We ran DFT (r2SCAN) on a Pd$_{8}$Ga$_{2}$Te(001) slab [P4/mmm] and found that its electron work function is 4.91 eV.

When AgIn$_{5}$S$_{8}$ [F$\bar{4}$3m] is calculated with hybrid DFT (HSE06), the theoretical band gap E$_{g}$ is 0.95 eV. Experimentally, AgIn5S8 (alloy, Fd-3m) has a band gap of 1.84 eV (ellipsometry).

We ran r2SCAN+rVV10 on HfAsTe [Immm] and found that its shear modulus of elasticity is 68 GPa and its E is 165 GPa.

When Nd$_{2}$O$_{2}$S [P$\bar{3}$m1] is calculated with hybrid DFT (HSE06), the calculated density is 6.31 g cm⁻³ and the energy relative to the most stable decomposition products is -119 meV per atom. When Nd2O2S (P-3m1) is measured, the density is 6.22 g/cm³.

When an Ag$_{2}$Te$_{2}$S(001) slab [C2/m] is calculated with the study of adsorption in BEEF-vdW (on RPBE's structures), the BEEF-vdW ensemble uncertainty in the H adsorption energy is 0.09 eV, the BEEF-vdW ensemble uncertainty in the S adsorption energy is 0.14 eV and the BEEF-vdW ensemble uncertainty in the adsorption energy difference between H and S is 0.12 eV.

When BaAgP [P6$_{3}$/mmc] is calculated with DD-r2SCANH with spin-orbit coupling, the bandgap difference (lowest direct − fundamental, DD-r2SCANH) is 0.47 eV.

When Mn on Ca's site in Ca3MgO4 [Cmmm] is calculated with the study of a defect in HSE06 (with r2SCAN's lattice and size correction), the E$_{C}$ − E$_{D}$ (HSE06) is 3.47 eV and the HSE06 depth of the defect's deepest level from the nearer band edge is 2.17 eV.

We ran hybrid DFT (HSE06) on Dy2ScNbO7 [Imma] (remark: without spin-orbit coupling) and found that its minimum direct CB1–CB2 splitting near the CBM (HSE06, up to 5 eV) is 0.10 eV.

When a Ti$_{3}$MoIr$_{2}$(151) slab [Cmmm] is calculated with DFT (r2SCAN), the surface energy σ is 2.68 J m⁻².

When a neutral V$_{\mathrm{In}}$ center in Tm$_{2}$AgIn [P4/mmm] (In-rich conditions) is calculated with DFT (r2SCAN), the E$_{f}$ is 2.07 eV.

When PbB$_{4}$O$_{7}$ [Pmn2$_{1}$] is calculated with DFT (r2SCAN), the hole polaron level depth (ε$_{pol}$ − E$_{VBM}$) is 1.71 eV and the hole self-trapping energy is 0.31 eV.

When the (111) surface of ZnCr2O4 [Fd-3m] is calculated with DFT (r2SCAN) (remark: on (111), N next to Cr, H to O), the r2SCAN activation energy for dissociation of adsorbed NH$_{3}$ is 0.13 eV.

We ran r2SCAN+rVV10 on BiSc4Se3 [Pmmm] and found that its magnetic moment per atom is 0.00 μB/atom.

When In$_{6}$TeO$_{12}$ [R$\bar{3}$] is calculated with hybrid DFT (HSE06) (remark: or more), the min[E$_{CB2}$(k) − E$_{CB1}$(k)] for k near the CBM (HSE06) is 3 eV.

We ran DFT (r2SCAN) on Ag$_{2}$SiO$_{3}$ [P2$_{1}$2$_{1}$2$_{1}$] and found that its calculated density is 6.01 g cm⁻³, its energy relative to the most stable decomposition products is 13 meV per atom and its cohesive energy per atom is 4.71 eV per atom. Experimentally, it has a density of 6070 kg/m³, or 6.07 g/cm³ (orthorhombic).

When Mn3Ni5 [Cmmm] is calculated with DFT (r2SCAN), the shear modulus of elasticity is 95 GPa and the E is 241 GPa.